Calculated properties

MoSSe (P-3m1)
functional: GFN1-xTB (tight binding)
remark: doubtful: it relaxed to a cell whose proportions differ from the given one's by over 8%
calculated bandgap energy: 0.98 eV
measured: MoSSe (P3m1): optical gap = 1.68 eV (film, 1 layer, photoluminescence)

ordered InSe0.75S0.25 (R3m, No. 160), under 4 GPa pressure
functional: CHGNet 0.3.0+D3(BJ) (machine-learned potential)
remark: doubtful: it relaxed to a cell whose proportions differ from the given one's by over 8%
V/N: 24.8 Å³ per atom

InGaSSe (P-6m2, No. 187), -1% [0001] uniaxial strain
functional: PBE+D3(BJ)
remark: without LO-TO splitting
highest phonon wavenumber at q = 0 (without LO–TO splitting): 317 cm⁻¹

GaAlBSb3 (P3m1, No. 156)
functional: PET-MAD-S 1.6 (machine-learned potential)
min. optical phonon freq. at Γ (imag. as negative): 33.30 cm⁻¹

Zr3GeO8 (Pmmm, No. 47), uniaxial ε_[010] = +3%, ε⊥ = 0
functional: HSE06@PBE
calculated lowest direct bandgap: 2.857 eV

InAl2SbAs2 (Imm2, No. 44)
functional: PET-OMat-S (machine-learned potential)
ΔEf: -0.28 eV atom⁻¹

Hf2S3Se, sheet, +3% uniaxial strain in its plane, at right angles to a shortest lattice vector, other dimensions held
functional: PET-OMat-S+D3(BJ) (machine-learned potential)
strain energy: 7.999 meV atom⁻¹
2D uniaxial stress σ (positive in tension): 2.183 N/m

HgZn2SeTe2 (I-4m2, No. 119)
functional: PBEsol+D3(BJ)
hole conductivity effective mass (directional harmonic mean): 0.093 mₑ
G_VRH: 16.54 GPa
polycrystalline Young's modulus (Hill): 44.94 GPa
C11: 80.24 GPa
C12: 33.02 GPa

K2TlInO2Se2 (Pmm2)
functional: PET-OMat-S (machine-learned potential)
V/N: 27.7 Å³ per atom

Rb4IrAuC4 (P-3m1)
functional: optB88-vdW
ΔEf: 0.05 eV atom⁻¹

Cd3SnTe4 (P4/mmm)
functional: DFT-PBE
min. optical phonon freq. at Γ (imag. as negative): 19.69 cm⁻¹

ZrAg5Sn2 (Pmm2), -1% biaxial strain in the (100) plane
functional: DFT (LDA)
DOS near EF (about ±0.2 eV): 0.421 states/eV per atom
strain energy: 2.047 meV atom⁻¹
half-trace of the in-plane stress tensor (compression negative): -1.883 GPa

YScIn2N4 (Pmmm), +3% uniaxial strain along [001]
functional: DFT-PBE
remark: without LO-TO splitting
highest phonon wavenumber at q = 0 (without LO–TO splitting): 504 cm⁻¹

La4CuInO8 (C2/m, No. 12)
functional: revPBE+D3(BJ)
remark: doubtful: the gap is so narrow that the bands may be inverted
hole conductivity effective mass (directional harmonic mean): 1.094 mₑ

ordered Ge0.1Si0.9 (Cm, No. 8), -2% [010] uniaxial strain
functional: HSE06@PBE
calculated bandgap energy: 0.96 eV

Li2TiMoO6 (R3, No. 146)
functional: PET-OMAD-S (machine-learned potential)
min. optical phonon freq. at Γ (imag. as negative): 164.3 cm⁻¹